r²SCAN+U gives Cs2NiO2(O2) (C2/c) a volume per atom of 22.5 Å³/atom.
r2SCAN meta-GGA predicts that FeNi3Al2Si2 (P1) has a volume per atom of 11.4 Å³/atom.
r2SCAN meta-GGA predicts that LiTiIrO4 (Imma) has a volume per atom of 10.6 Å³/atom.
r2SCAN meta-GGA predicts that Ag2CuPtO4 (P2/m) has a volume per atom of 13.1 Å³/atom.
r²SCAN+rVV10 predicts that Th2ZrTe7 (P21/m) (no spin) has a volume per atom of 31.5 Å³/atom.
r2SCAN meta-GGA gives Tl2Mn(SeO3)2 (R-3m) a volume per atom of 16.3 Å³/atom.
When HoIrSi (Pnma) is measured, the volume is 17.53 Å³/atom (diffraction). DFT (PBE) gives HoIrSi (Pnma) a volume per atom of 17.9 Å³/atom.
r2SCAN meta-GGA gives LiLaSiS4 (I-4) a volume per atom of 22.0 Å³/atom.
DFT (PBE) gives Ta3Pd2Si3 (Cmcm) a volume per atom of 15.5 Å³/atom.
When AlPO4 (P3221) is measured, the volume is 12.88 Å³/atom (298 K, diffraction). DFT (PBE) predicts that cristobalite-type AlPO4 (I-4) has a volume per atom of 16.1 Å³/atom.
In the lab, Ba3(BO3)As (P63/mmc) shows a volume of 22.50 Å³/atom (diffraction). DFT (PBE) predicts that Ba3(BO3)As (P63/mmc) has a volume per atom of 23.4 Å³/atom.
r²SCAN+rVV10 gives Rb2MgSb4O12 (P-31m) a volume per atom of 16.9 Å³/atom.
r²SCAN+U+rVV10 predicts that LiTiCl3 (R3c) has a volume per atom of 20.3 Å³/atom.
r²SCAN+D4 predicts that C5H4OS2 (P21) has a volume per atom of 12.6 Å³/atom.
Measurements on FePS3 (C2/m) find a volume of 19.73 Å³/atom (diffraction). r²SCAN+rVV10 gives FePS3 (P-1) a volume per atom of 19.2 Å³/atom.
DFT (PBE) gives UIr2Zn3 (P6/mmm) a volume per atom of 16.7 Å³/atom.